Computed values

At the r2SCAN meta-GGA level, KNbTeO6 (P4_1) shows an average volume per atom of 15.1 Å^3/atom.
At the r2SCAN meta-GGA level, Ba2AlNbO6 (barium aluminum niobate) (R-3m) shows an average volume per atom of 13.4 Å^3/atom.
According to r²SCAN+rVV10, Li2Mg3Ti5O3N5F2 (P4/mmm) has an average volume per atom of 9.2 Å^3/atom.
According to r²SCAN+rVV10, InN (indium(III) nitride) (P4_2/mnm) has an average volume per atom of 16.2 Å^3/atom. When InN (P63mc) is measured, the volume is 15.39 Å³/atom (diffraction).
At the HSEsol level, Ca2OS (R-3m) shows an average volume per atom of 17.6 Å^3/atom.
According to HSE06 hybrid DFT, Ba8Cr7ThF48 (R-3) has an average volume per atom of 14.6 Å^3/atom.
At the r2SCAN meta-GGA level, Th2NS (R-3m) shows an average volume per atom of 20.2 Å^3/atom.
At the DFT-LDA level, Ga7Ge9Te8 (R3m) shows an average volume per atom of 26.5 Å^3/atom.
According to r2SCAN meta-GGA, Ni3GaSb (P-6m2) has an average volume per atom of 13.8 Å^3/atom.
According to HSEsol, ZnGa14GeN16 (P-4m2) has an average volume per atom of 11.2 Å^3/atom.
According to r2SCAN meta-GGA, Lu8Si4O19(O2) (P1) has an average volume per atom of 12.7 Å^3/atom.
At the r2SCAN meta-GGA level, VMo2B4 (Immm) shows an average volume per atom of 9.2 Å^3/atom.